{"formula": "tetragonal MgNb2Ru3", "sg": "P4/mmm", "xc": "DFT-HSE06", "bulk modulus [GPa]": 186}
{"formula": "33R-silicon carbide", "sg": "R3m", "case": "+1% equibiaxial strain in (11-20), other strain components zero", "xc": "DFT-PBEsol", "remark": "without LO-TO splitting", "highest zone-center phonon [cm-1]": 920, "measured": "unstrained SiC (3-layer polytype, F-43m): highest zone-centre phonon 795 cm⁻¹ (Raman)"}
{"formula": "tetragonal NbNiSi", "sg": "P4/nmm", "xc": "DFT (LDA)", "volume [Å³/atom]": 13.0}
{"formula": "monoclinic BiIn2SbTe6", "sg": "Cm", "case": "[100]–[010] shear strain: +6.75%", "xc": "rVV10", "lowest optical phonon at the zone centre (negative if imaginary) [cm⁻¹]": 25.83}
{"formula": "Rh2In2Sn", "sg": "P-3m1", "case": "+3% biaxial strain in the (0001) plane, other dimensions held", "xc": "HSEsol", "density of states within about 0.2 eV of the Fermi level [states/eV per atom]": 0.364, "energy relative to the unstrained cell [meV/atom]": 32.89, "mean in-plane stress, positive in tension [GPa]": 8.743}
{"formula": "trigonal ordered Cd2PbS0.5Se2.5", "sg": "P3m1", "xc": "PBEsol+D3(BJ)", "hole mass (harmonic mean over directions) [m_e]": 1.075}
{"formula": "tetragonal ordered CuGa0.5Al0.5Te2", "sg": "I-42m", "case": "at the lattice parameters of Cu2InAlTe4", "xc": "DFT-r2SCAN", "theoretical smallest direct gap [eV]": 0.396, "measured": "CuGa0.5Al0.5Te2 (alloy, I-42d): band gap 1.42 eV (nanostructure)"}
{"formula": "aluminum nitride (AlN)", "case": "-0.8% isotropic strain within the (11-20) plane", "xc": "DFT-HSE06", "theoretical band gap [eV]": 5.70, "measured": "unstrained AlN (wurtzite, P63mc): band gap 6.2 eV (298 K)"}
{"formula": "monoclinic Hf2SnSSe5", "sg": "Cm", "xc": "HSE06+D3(BJ)", "theoretical smallest direct gap [eV]": 0.853, "hole mass (harmonic mean over directions) [m_e]": 0.417}
{"formula": "orthorhombic Nb5Cr", "sg": "Cmmm", "case": "-3.6% equibiaxial strain in (010), other strain components zero", "xc": "DFT-r2SCAN", "mean distance to the nearest neighbour [Å]": 2.661, "shortest distance from Cr to its first shell of neighbours [Å]": 2.616, "longest distance from Cr to its first shell of neighbours [Å]": 2.755}
{"formula": "trigonal Ga6PAs5", "sg": "P3m1", "xc": "DFT-PBEsol", "remark": "doubtful", "mean lattice thermal conductivity at 300 K [W/(m K)]": 26.95, "lattice thermal conductivity across the c axis at 300 K [W/(m K)]": 30.05, "lattice thermal conductivity along the c axis at 300 K [W/(m K)]": 20.74, "mean lattice thermal conductivity at 300 K with a single isotope of each element [W/(m K)]": 27.39}
{"formula": "CsK4CuO2Se", "sg": "P4/mmm", "case": "+1.5% uniaxial strain along [001]", "xc": "DFT-r2SCAN", "volume [Å³/atom]": 29.3}
{"formula": "cubic Ca2AgCd", "sg": "Fm-3m", "xc": "DFT (LDA)", "theoretical band gap [eV]": 0.00}
{"formula": "cubic CdSnF6", "sg": "Fm-3m", "case": "at the lattice parameters of CaSnF6", "xc": "LDA (VWN)", "theoretical band gap [eV]": 3.58}
{"formula": "tetragonal TaAuPtNi", "sg": "I-4m2", "xc": "PET-OMat-S (machine-learned potential)", "volume [Å³/atom]": 15.3}
{"formula": "trigonal GeSi5", "sg": "P3m1", "case": "at 1.5 GPa", "xc": "DFT-r2SCAN", "remark": "doubtful: two programs disagree under PBEsol", "lattice thermal conductivity along the c axis at 300 K [W/(m K)]": 56.37}
{"formula": "trigonal BeZn7S5Se3", "sg": "P3m1", "xc": "r²SCAN+rVV10", "formation energy [eV/atom]": -0.96}
{"formula": "In4GaP3Sb2", "sg": "R3m", "case": "at 8 GPa", "xc": "HISS", "volume [Å³/atom]": 24.9}
{"formula": "cubic CaScZn4", "sg": "F-43m", "xc": "DFT-HSE06", "remark": "doubtful: it includes the strain energy of another functional's geometry", "formation energy [eV/atom]": -0.25}
{"formula": "tetragonal Nb2RuNiSn2", "sg": "I-42d", "xc": "r²SCAN+rVV10", "formation energy [eV/atom]": -0.36}
{"formula": "anatase titania", "xc": "r²SCAN+D3(BJ)-ATM", "theoretical smallest direct gap [eV]": 2.873, "measured": "smallest direct gap 3.5 eV (anatase)"}
{"formula": "cubic MoSi", "sg": "Pm-3m", "xc": "LAK", "density of states within about 0.2 eV of the Fermi level [states/eV per atom]": 1.114, "mean Fermi velocity [10⁵ m/s]": 4.641}
{"formula": "trigonal ordered In0.5Al0.5P0.5As0.5", "sg": "P3m1", "xc": "PBE0", "theoretical smallest direct gap [eV]": 2.375}
{"formula": "trigonal zinc silicate (Zn2SiO4)", "sg": "P-3m1", "xc": "DFT-PBEsol", "hole mass (harmonic mean over directions) [m_e]": 1.287, "shear modulus (Hill average) [GPa]": 32.93, "Young's modulus (Hill average) [GPa]": 91.53, "elastic constant C11 [GPa]": 156.6, "elastic constant C12 [GPa]": 126.3}